Calculations on a two-dimensional structure of rhombohedral Ga2 S1 Se1 (R3m, #160) (1 layer) with PBE0@PBE yield a calculated direct gap E_g,dir of 4.000 eV. Calculations on rhombohedral Cl1 Sb1 Se1 (R-3m, #166) with r²SCAN+D3(BJ) yield a calculated direct gap E_g,dir of 0.984 eV. As measured, Al1 N1 (F-43m) has a smallest direct gap of 5.93 eV (film, spectroscopic ellipsometry). With r2SCAN, we obtain for the (110) facet of tetragonal Al1 N1 (P4₂/mnm, #136) (5.6 Å film) a calculated direct gap E_g,dir of 2.383 eV. Calculations on the (11-20) surface of Mg2PbS3 (P-3m1) (5.7 Å film) with r2SCAN yield a calculated direct gap E_g,dir of 0.549 eV. With HSE06, we obtain for the (100) facet of orthorhombic Ba5 S1 Se4 (Immm, #71) (9.2 Å film) a calculated direct gap E_g,dir of 2.826 eV. With HISS, we obtain for the (100) facet of tetragonal C2 Mg1 (P4₂/mnm, #136) (15.7 Å film) a calculated direct gap E_g,dir of 4.391 eV. Calculations on the (100) facet of orthorhombic Hg2 Mg1 Te3 (Cmc2₁, #36) (20.6 Å film) with HISS yield a calculated direct gap E_g,dir of 1.799 eV. Calculations on the (110) surface of BaAs2Te2Se6 (P-1) (13.0 Å film) with PBEsol yield a calculated direct gap E_g,dir of 0.831 eV. Calculations on trigonal Ca2 I6 Pb1 (P-31m, #162) with r2SCAN yield a calculated direct gap E_g,dir of 3.755 eV. With HISS+SOC, we obtain for the (010) facet of monoclinic Al1 As3 Ga2 (Cc, #9) (3.5 Å film) a calculated direct gap E_g,dir of 3.151 eV. Calculations on the (100) facet of tetragonal Hg1 S1 Se2 Zn2 (I-4m2, #119) (4.0 Å film) with TASK yield a calculated direct gap E_g,dir of 2.576 eV. With LDA, we obtain for the (11-20) facet of rhombohedral As1 Te2 Tl1 (R3m, #160) (10.4 Å film) a calculated direct gap E_g,dir of 0.963 eV.